Calculated properties

When Cu1 Sc1 Se1 Te1 (space group No. 160) is calculated with DFT (PBEsol), the cell volume per atom is 26.2 Å^3/atom.
In experiments on AgInS2 (I-42d), the volume is 24.16 Å³/atom (diffraction). When chalcopyrite AgInS2 (space group No. 122) is calculated with HSE06 hybrid DFT, the cell volume per atom is 24.8 Å^3/atom.
When O5 S1 W2 (space group No. 99) (+2.4% shear strain between [001] and [110]) is calculated with HSE12, the computed smallest direct gap is 2.208 eV.
When H6 Rh1 Y1 (space group No. 166) (-3% uniaxial strain along [0001]) is calculated with WC, the E_strain is 2.814 meV per atom and the uniaxial stress (tension positive) is -3.429 GPa.
When Be5 Cd3 S4 Se4 (space group No. 156) (at 16 GPa) is calculated with rVV10, the computed band gap Eg is 0.30 eV.
When Br1 Co1 La1 Nb2 O7 (space group No. 123) (-0.75% biaxial strain in the (001) plane) is calculated with DFT (PBEsol), the density of electronic states g(E) within roughly 0.4 eV on either side of the Fermi level is 0.360 states/eV per atom, the spin polarisation of the electronic states near the Fermi level is -67.32 %, the maximum local spin moment is 2.402 Bohr magnetons, the E_strain is 1.089 meV per atom and the mean in-plane stress σ∥ (positive = tensile) is -1.524 GPa.
When S2 Se2 Ti1 Zr1 (space group No. 10) (-0.75% biaxial strain in the (100) plane) is calculated with optB88-vdW, the computed band gap Eg is 0.00 eV.
We ran LDA+U on Li8 O8 Sn1 Zr1 (space group No. 38) (remark: doubtful) and found that its harmonic mean of the directional hole effective masses is 2.748 mₑ.